{"compound": "TaFeAs", "space_group": "Pnma, orthorhombic", "method": "r²SCAN", "maximum atomic magnetic moment μ_max [μ_B]": 1.49, "Js [T]": 0.00, "magnitude of the spin polarisation P at the Fermi energy [%]": 0.00, "energy advantage of parallel spin alignment over the best alternative arrangement [meV per magnetic atom]": -54}
{"compound": "MnNi6Zn", "space_group": "P4/mmm, tetragonal", "method": "r²SCAN", "maximum atomic magnetic moment μ_max [μ_B]": 3.48, "Js [T]": 0.88, "magnitude of the spin polarisation P at the Fermi energy [%]": 40, "energy advantage of parallel spin alignment over the best alternative arrangement [meV per magnetic atom]": 39}
{"compound": "Y5Si4", "space_group": "Pnma, orthorhombic", "method": "r²SCAN", "maximum atomic magnetic moment μ_max [μ_B]": 0.10, "Js [T]": 0.03, "magnitude of the spin polarisation P at the Fermi energy [%]": 35}
{"compound": "orthorhombic perovskite CaIrO3", "method": "r²SCAN", "remark": "the magnetic order is undecided", "maximum atomic magnetic moment μ_max [μ_B]": 0.47, "Js [T]": 0.20, "magnitude of the spin polarisation P at the Fermi energy [%]": 85, "energy advantage of parallel spin alignment over the best alternative arrangement [meV per magnetic atom]": 16, "measured": "CaIrO3 (Cmcm): saturation moment per atom 0.008 μB (polycrystal, 5 K, SQUID magnetometry)"}
{"compound": "Li24FeNb7O32", "space_group": "R3m, rhombohedral", "method": "r²SCAN", "remark": "the magnetic order is undecided", "maximum atomic magnetic moment μ_max [μ_B]": 2.25, "Js [T]": 0.06, "energy advantage of parallel spin alignment over the best alternative arrangement [meV per magnetic atom]": 0.0}
{"compound": "Ti4VSiSb2", "space_group": "I4/mcm, tetragonal", "method": "r²SCAN", "maximum atomic magnetic moment μ_max [μ_B]": 1.41, "Js [T]": 0.00, "magnitude of the spin polarisation P at the Fermi energy [%]": 0.00, "energy advantage of parallel spin alignment over the best alternative arrangement [meV per magnetic atom]": -59}
{"compound": "Sr2MnCl6", "space_group": "P21/c", "method": "r2SCAN+U+rVV10", "maximum atomic magnetic moment μ_max [μ_B]": 4.44, "Js [T]": 0.00, "energy advantage of parallel spin alignment over the best alternative arrangement [meV per magnetic atom]": -1}
{"compound": "Co2TaTe2", "space_group": "Pnma, orthorhombic", "method": "r2SCAN+rVV10", "maximum atomic magnetic moment μ_max [μ_B]": 1.17, "Js [T]": 0.00, "magnitude of the spin polarisation P at the Fermi energy [%]": 0.00, "energy advantage of parallel spin alignment over the best alternative arrangement [meV per magnetic atom]": -21}
{"compound": "Mn9Co8CdAl18", "space_group": "C2/m", "method": "r²SCAN", "maximum atomic magnetic moment μ_max [μ_B]": 3.10, "Js [T]": 0.56, "magnitude of the spin polarisation P at the Fermi energy [%]": 17, "energy advantage of parallel spin alignment over the best alternative arrangement [meV per magnetic atom]": 29}
{"compound": "Cu16In7SbO32", "space_group": "C2, monoclinic", "method": "r²SCAN", "maximum atomic magnetic moment μ_max [μ_B]": 0.58, "Js [T]": 0.00, "energy advantage of parallel spin alignment over the best alternative arrangement [meV per magnetic atom]": -5}
{"compound": "Tb2Tl", "space_group": "Pmmn", "method": "r²SCAN", "remark": "4f moments left out; the magnetic order is undecided", "maximum atomic magnetic moment μ_max [μ_B]": 0.31, "Js [T]": 0.12, "magnitude of the spin polarisation P at the Fermi energy [%]": 49, "energy advantage of parallel spin alignment over the best alternative arrangement [meV per magnetic atom]": 2}
{"compound": "MnPdTe4", "space_group": "C2/m, monoclinic", "method": "r2SCAN+rVV10", "maximum atomic magnetic moment μ_max [μ_B]": 3.71, "Js [T]": 0.00, "magnitude of the spin polarisation P at the Fermi energy [%]": 0.00, "energy advantage of parallel spin alignment over the best alternative arrangement [meV per magnetic atom]": -7}
{"compound": "InOsO4", "space_group": "P21/c, monoclinic", "method": "r²SCAN", "maximum atomic magnetic moment μ_max [μ_B]": 1.20, "Js [T]": 0.00, "energy advantage of parallel spin alignment over the best alternative arrangement [meV per magnetic atom]": -182}
{"compound": "BaV3O8", "space_group": "P21/m", "method": "r²SCAN", "maximum atomic magnetic moment μ_max [μ_B]": 0.63, "Js [T]": 0.00, "energy advantage of parallel spin alignment over the best alternative arrangement [meV per magnetic atom]": -4}
{"compound": "Hf4Ru12C3", "space_group": "P4/mmm, tetragonal", "method": "r²SCAN", "remark": "the magnetic order is undecided", "maximum atomic magnetic moment μ_max [μ_B]": 0.28, "Js [T]": 0.00, "magnitude of the spin polarisation P at the Fermi energy [%]": 0.00, "energy advantage of parallel spin alignment over the best alternative arrangement [meV per magnetic atom]": -1}
{"compound": "Mn6ZnGaN2", "space_group": "Fm-3m, cubic", "method": "r²SCAN", "remark": "the magnetic order is undecided", "maximum atomic magnetic moment μ_max [μ_B]": 2.93, "Js [T]": 0.00, "magnitude of the spin polarisation P at the Fermi energy [%]": 0.00, "energy advantage of parallel spin alignment over the best alternative arrangement [meV per magnetic atom]": -47}
{"compound": "La2MgRuO6", "space_group": "P21/c", "method": "r²SCAN", "maximum atomic magnetic moment μ_max [μ_B]": 1.15, "Js [T]": 0.19, "energy advantage of parallel spin alignment over the best alternative arrangement [meV per magnetic atom]": 5}
{"compound": "Gd7LuNb8O32", "space_group": "C2", "method": "r²SCAN", "remark": "the magnetic order is undecided", "maximum atomic magnetic moment μ_max [μ_B]": 6.88, "Js [T]": 0.13, "energy advantage of parallel spin alignment over the best alternative arrangement [meV per magnetic atom]": -1}
{"compound": "Rb24La7WSb16O48", "space_group": "Cm, monoclinic", "method": "r²SCAN", "remark": "the magnetic order is undecided", "maximum atomic magnetic moment μ_max [μ_B]": 0.32, "Js [T]": 0.01}
{"compound": "Ba2NbF8", "space_group": "Pnma, orthorhombic", "method": "r²SCAN", "remark": "the magnetic order is undecided", "maximum atomic magnetic moment μ_max [μ_B]": 0.50, "Js [T]": 0.07}
{"compound": "Co8Ni23Ag", "space_group": "P4/mmm, tetragonal", "method": "r²SCAN", "maximum atomic magnetic moment μ_max [μ_B]": 2.07, "Js [T]": 1.10, "magnitude of the spin polarisation P at the Fermi energy [%]": 73, "energy advantage of parallel spin alignment over the best alternative arrangement [meV per magnetic atom]": 61}
{"compound": "CaFe4B4", "space_group": "P42/n, tetragonal", "method": "r²SCAN", "maximum atomic magnetic moment μ_max [μ_B]": 1.82, "Js [T]": 0.00, "magnitude of the spin polarisation P at the Fermi energy [%]": 0.00, "energy advantage of parallel spin alignment over the best alternative arrangement [meV per magnetic atom]": -99}
{"compound": "Mn3Al", "space_group": "Fm-3m", "method": "r²SCAN", "remark": "the magnetic order is undecided", "maximum atomic magnetic moment μ_max [μ_B]": 3.74, "Js [T]": 0.74, "magnitude of the spin polarisation P at the Fermi energy [%]": 8, "energy advantage of parallel spin alignment over the best alternative arrangement [meV per magnetic atom]": -128}
{"compound": "Gd4Ni3Bi8", "space_group": "P-42m, tetragonal", "method": "r²SCAN", "maximum atomic magnetic moment μ_max [μ_B]": 7.11, "Js [T]": 0.00, "magnitude of the spin polarisation P at the Fermi energy [%]": 0.00, "energy advantage of parallel spin alignment over the best alternative arrangement [meV per magnetic atom]": -14}
{"compound": "CaVSiO5", "space_group": "P21/c, monoclinic", "method": "r2SCANh", "maximum atomic magnetic moment μ_max [μ_B]": 0.73, "Js [T]": 0.00, "energy advantage of parallel spin alignment over the best alternative arrangement [meV per magnetic atom]": -2}
{"compound": "Ni2Ir", "space_group": "Cmcm, orthorhombic", "method": "r²SCAN", "maximum atomic magnetic moment μ_max [μ_B]": 0.82, "Js [T]": 0.66, "magnitude of the spin polarisation P at the Fermi energy [%]": 40, "energy advantage of parallel spin alignment over the best alternative arrangement [meV per magnetic atom]": 5}
{"compound": "Y7MoNi8Bi8", "space_group": "F-43m, cubic", "method": "r²SCAN", "maximum atomic magnetic moment μ_max [μ_B]": 1.77, "Js [T]": 0.07, "energy advantage of parallel spin alignment over the best alternative arrangement [meV per magnetic atom]": 4}
{"compound": "LaCrTeO6", "space_group": "P-31c", "method": "r2SCAN+U", "maximum atomic magnetic moment μ_max [μ_B]": 2.43, "Js [T]": 0.00, "energy advantage of parallel spin alignment over the best alternative arrangement [meV per magnetic atom]": -5}
{"compound": "Sr23Ni24CrO72", "space_group": "P1, triclinic", "method": "r2SCAN+U", "remark": "the magnetic order is undecided", "maximum atomic magnetic moment μ_max [μ_B]": 2.41, "Js [T]": 0.03}
{"compound": "CoZr2O5", "space_group": "Cmcm, orthorhombic", "method": "r2SCAN+U", "maximum atomic magnetic moment μ_max [μ_B]": 2.57, "Js [T]": 0.00, "energy advantage of parallel spin alignment over the best alternative arrangement [meV per magnetic atom]": -9}
{"compound": "Ca2Ir2O7", "space_group": "Imma, orthorhombic", "method": "r²SCAN", "remark": "the magnetic order is undecided", "maximum atomic magnetic moment μ_max [μ_B]": 0.75, "Js [T]": 0.07, "magnitude of the spin polarisation P at the Fermi energy [%]": 13}
{"compound": "clinopyroxene SrCoGe2O6", "method": "HSE06", "maximum atomic magnetic moment μ_max [μ_B]": 2.65, "Js [T]": 0.00, "energy advantage of parallel spin alignment over the best alternative arrangement [meV per magnetic atom]": -3}